First-principles data

Zn₃CdMg₂Se₆ (P3m1) was studied in DFT-r2SCAN (remark: without LO-TO splitting), where its highest-frequency Γ mode without LO–TO splitting equals 332 cm⁻¹.
Within DFT-r2SCAN, D022 Pt₃V (I4/mmm) (under uniaxial strain of +1.5% in the [110] direction) (remark: without LO-TO splitting) is found to have a highest-frequency Γ mode without LO–TO splitting of 191 cm⁻¹.
AlNiPtMg (F-43m) was studied in DFT-PBEsol, where its lowest q = 0 optical phonon frequency ν_opt (minus sign if imaginary) equals 130.6 cm⁻¹.
SnPbS₂ (C2/m) was studied in DFT-HSE06, where its average volume per atom equals 25.6 A^3/atom.
Be₃MgSe₃Te (Pmm2) was studied in PET-OMAD-S (machine-learned potential), where its isotropic shear modulus μ (Hill approximation) equals 32.82 GPa, its Young's modulus E in the Hill approximation equals 83.92 GPa, its ν_VRH equals 0.279, its longitudinal acoustic velocity (polycrystalline average) equals 5.013 km/s, its transverse elastic wave velocity in the polycrystal equals 2.777 km/s and its Debye temperature from elastic constants equals 337.7 K.
Within DFT-HSE06, cubic SnRuMn₂ (F-43m) (remark: without LO-TO splitting) is found to have a highest-frequency Γ mode without LO–TO splitting of 237 cm⁻¹.
Cd₃S₂Te (P6₃mc) was studied in PET-OMAD-S (machine-learned potential), where its average volume per atom equals 27.6 A^3/atom.
Within PBEsol+DMFT, ordered Mg₀.₅Cd₀.₅CoO₂ (R3m) (remark: not the ground state) is found to have a theoretical band gap Eg of 1.27 eV.
ordered Mg₁.₅Zn₀.₅OS (C2) was studied in DFT-PBEsol, where its transverse elastic wave velocity in the polycrystal equals 3.022 km/s and its Debye temperature from elastic constants equals 401.8 K.
Within DFT-PBEsol, BaScAgS2Te (Cmcm) is found to have a formation energy of -1.37 eV per atom.
In₄Au₃ (Cmmm) was studied in DFT-PBEsol, where its B0 equals 64 GPa.
Zn₂Cd₄SeS₃Te₂ (C2) ((001) in-plane biaxial strain of -3%) was studied in DFT-HSE06, where its average volume per atom equals 26.3 A^3/atom.
InLuSe₂ (Amm2) was studied in DFT-r2SCAN, where its formation energy equals -1.25 eV per atom.
Within DFT (LDA), InRu₃Ti₂ (P4/mmm) is found to have a theoretical band gap Eg of 0.00 eV.
Pt₂PdSb₂ (R-3m) was studied in PET-OMat-S (machine-learned potential), where its isotropic shear modulus μ (Hill approximation) equals 23.47 GPa, its Young's modulus E in the Hill approximation equals 65.94 GPa, its elastic constant C11 equals 142.4 GPa, its elastic constant C12 equals 111.4 GPa, its elastic constant C13 equals 91.47 GPa and its elastic constant C33 equals 163.7 GPa.
VZrTa₂N₄ (P4mm) was studied in r²SCAN+rVV10 (remark: not the ground state; doubtful), where its average volume per atom equals 10.5 A^3/atom.
Within DFT (LDA), Ti2VMoN2 (Imm2) (remark: doubtful: it includes the strain energy of another functional's geometry) is found to have a formation energy of -1.23 eV per atom.
PbSn₂Ta₃Se₆ (P-62m) was studied in DFT-PBEsol, where its density of states within about 0.4 eV of the Fermi energy equals 0.413 states/eV per atom, its maximum zone-centre vibrational frequency of the computational cell equals 280.4 cm⁻¹ and its alloy formation enthalpy from the P-6m2 parent compounds TaSnSe₂ and TaPbSe₂ equals 2.134 meV per atom.
In₃Pd₂Pt (P4/mmm) was studied in HSEsol+SOC, where its theoretical band gap Eg equals 0.00 eV.
Within DFT-r2SCAN, SnSiGe2 (P-4m2) (-2.25% biaxial strain in the (001) plane) is found to have an average volume per atom of 24.0 A^3/atom.
L12 TiAl3 (Pm-3m) was studied in HSE12s, where its average volume per atom equals 15.4 A^3/atom.
Within PET-OMat-S+D3(BJ) (machine-learned potential), TeBr₃ (Cm) (under 1 GPa) is found to have a lowest q = 0 optical phonon frequency ν_opt (minus sign if imaginary) of 33.17 cm⁻¹.
Within DFT-PBEsol, In4N2PSb (P3m1) (-2% biaxial strain in the (0001) plane) is found to have a theoretical band gap Eg of 0.00 eV.
V₂W₄CN₅ (P3m1) was studied in PET-OMAD-S (machine-learned potential), where its B0 equals 345 GPa.
Within rev-vdW-DF2, In₃CsBr₄ (Cmmm) is found to have an average volume per atom of 39.5 A^3/atom.
ilmenite-type VCuO₃ (R-3) was studied in DFT-PBEsol, where its isotropic shear modulus μ (Hill approximation) equals 41.19 GPa, its Young's modulus E in the Hill approximation equals 114.6 GPa, its elastic constant C11 equals 301.6 GPa, its elastic constant C12 equals 160.3 GPa and its elastic constant C13 equals 116.7 GPa.
Ru₃Ir₅ (P4/mmm) was studied in HISS (remark: doubtful), where its density of states within about 0.2 eV of the Fermi energy equals 0.570 states/eV per atom.
Within DFT-PBEsol, SrAgSCl (P4/nmm) (+2.4% uniaxial strain along [001]) is found to have an E(ε) − E(0) of 1.727 meV per atom and an axial stress under uniaxial loading (tensile positive) of 1.069 GPa.
Within MACE-MPA-0 (machine-learned potential), L12 PtFe₃ (Pm-3m) (+2.4% (110) biaxial strain, out-of-plane dimension fixed) is found to have an E(ε) − E(0) of 17.36 meV per atom and a ⟨σ∥⟩ (tension positive) of 8.579 GPa.
As measured, IrGe (Pnma) has a volume of 15.37 Å³/atom (diffraction). IrGe (P2₁3) was studied in optB88-vdW, where its average volume per atom equals 15.3 A^3/atom.
Within DFT-HSE06, Ca₂SrAs₂ (P-3m1) is found to have a theoretical band gap Eg of 2.20 eV.
Within r²SCAN+D3(BJ), alpha-Bi₂SeO₅ (uniaxial ε_[001] = +1.6%, ε⊥ = 0) is found to have an E(ε) − E(0) of 1.354 meV per atom and an axial stress under uniaxial loading (tensile positive) of 1.694 GPa.